Computed values

Task: estimate the DFT (PBEsol) result for AlMoPt6 [P4/mmm].
Answer: average volume per atom 14.8 Å³/atom

Task: estimate the DFT (r2SCAN) result for Al5N2PAs2 [Cm].
Answer: average volume per atom 16.4 Å³/atom

Task: estimate the MS1 result for orthorhombic Ba4SiGeO8 [Pmn21, orthorhombic].
Answer: average volume per atom 16.7 Å³/atom

Task: estimate the vdW-DF2 result for Li2MgSnS4 [P2/m].
Answer: average volume per atom 19.9 Å³/atom

Task: estimate the hybrid DFT (HSE06) result for Ti3Zr [P-6m2].
Answer: average volume per atom 18.7 Å³/atom

Q: What does DFT (r2SCAN) give for tetragonal Sr3ZnN2O [P4/mmm, tetragonal]?
A: The average volume per atom is 18.5 Å³/atom.

Q: What does DFT (r2SCAN) give for InAl3AsSb3 [P3m1]?
A: The average volume per atom is 29.1 Å³/atom.

Q: What does hybrid DFT (HSE06) give for orthorhombic Ca2Au4ZnGaIn2 [C222, orthorhombic]?
A: The average volume per atom is 22.3 Å³/atom.

Task: estimate the PET-MAD-S 1.6 (machine-learned potential) result for monoclinic SrCa2PbTeSe3 [Pm, monoclinic].
Answer: average volume per atom 29.7 Å³/atom

Task: estimate the DFT (r2SCAN) result for orthorhombic V9Ti2Re [Cmmm, orthorhombic].
Answer: average volume per atom 13.9 Å³/atom

Task: estimate the DFT (PBEsol) result for MoNi2Al [P63/mmc].
Answer: average volume per atom 12.7 Å³/atom

Task: estimate the hybrid DFT (HSE06) result for trigonal CsNaMg2Sb2 [P-3m1, trigonal].
Answer: average volume per atom 32.5 Å³/atom

Task: estimate the DFT (r2SCAN) result for Ca6Mg2Cu3Ag [I4mm].
Answer: average volume per atom 25.6 Å³/atom

Q: What does DFT (PBEsol) give for tetragonal Ti4WCu3 [P4/mmm, tetragonal]?
A: The average volume per atom is 14.5 Å³/atom.

Measurements on unstrained Cu3PSe4 (Pmn21) find a volume of 20.39 Å³/atom (diffraction).
Task: estimate the DFT (r2SCAN) result for Cu3PSe4 [P-43m] (+0.5% biaxial strain in the (001) plane).
Answer: average volume per atom 20.6 Å³/atom

Task: estimate the r2SCAN+D3(BJ) result for HfSn2S5Se [P3m1].
Answer: average volume per atom 23.2 Å³/atom

Task: estimate the WC result for rhombohedral CuSnTe2 [R-3m, rhombohedral].
Answer: average volume per atom 25.0 Å³/atom

Task: estimate the DFT (r2SCAN) result for tetragonal MgCdZn2O4 [I-42m, tetragonal].
Answer: average volume per atom 12.8 Å³/atom

Q: What does HSE12s give for tetragonal FeAu2Sb [I4/mmm, tetragonal] (remark: not the ground state; doubtful)?
A: The average volume per atom is 19.0 Å³/atom.

Q: What does SevenNet-l3i5 (machine-learned potential) give for orthorhombic LiHfNO [Pmmn, orthorhombic]?
A: The average volume per atom is 10.9 Å³/atom.

Task: estimate the Stillinger-Weber (force field) result for monoclinic Cd3ZnHgSe3Te2 [Cm, monoclinic].
Answer: average volume per atom 28.9 Å³/atom

Task: estimate the PET-MAD-S 1.6 (machine-learned potential) result for monoclinic CsHgBrI2 [P21/m, monoclinic].
Answer: average volume per atom 46.3 Å³/atom

Q: What does DFT (r2SCAN) give for cubic Mg3HgS4 [P-43m, cubic] (biaxial ε∥ = +3%, (110) plane)?
A: The average volume per atom is 24.2 Å³/atom.

Q: What does DFT (PBEsol) give for Mg2Ga2PN [Imma]?
A: The average volume per atom is 16.2 Å³/atom.

Q: What does DFT (PBEsol) give for tetragonal Pd2AuZn3 [P4/mmm, tetragonal] (at a pressure of 10 GPa)?
A: The average volume per atom is 13.5 Å³/atom.

Q: What does DFT (PBEsol) give for cubic TiAuGa [F-43m, cubic] (biaxial ε∥ = -1.2%, (001) plane)?
A: The average volume per atom is 18.0 Å³/atom.

Task: estimate the DFT (PBEsol) result for Ge3C [R-3m] (+1.6% biaxial strain in the (0001) plane).
Answer: average volume per atom 17.6 Å³/atom

Measurements on Bi2Ti4O11 (C2/m) find a volume of 12.24 Å³/atom (diffraction).
Task: estimate the r2SCAN+SOC result for beta-bismuth tetratitanate.
Answer: average volume per atom 12.2 Å³/atom

Q: What does DFT (PBEsol) give for rhombohedral CdHg2Mn2O5 [R3m, rhombohedral]?
A: The average volume per atom is 15.0 Å³/atom.

Task: estimate the DFT (LDA) result for rhombohedral Sc2SbAsO6 [R3m, rhombohedral] (biaxial ε∥ = +1.6%, (10-10) plane).
Answer: average volume per atom 14.2 Å³/atom

Q: What does SevenNet-0+D3(BJ) (machine-learned potential) give for monoclinic AsFCl2 [Cm, monoclinic] (at a pressure of 3 GPa)?
A: The average volume per atom is 20.3 Å³/atom.

Task: estimate the DFT (r2SCAN) result for orthorhombic NbWB [Cmcm, orthorhombic].
Answer: average volume per atom 12.9 Å³/atom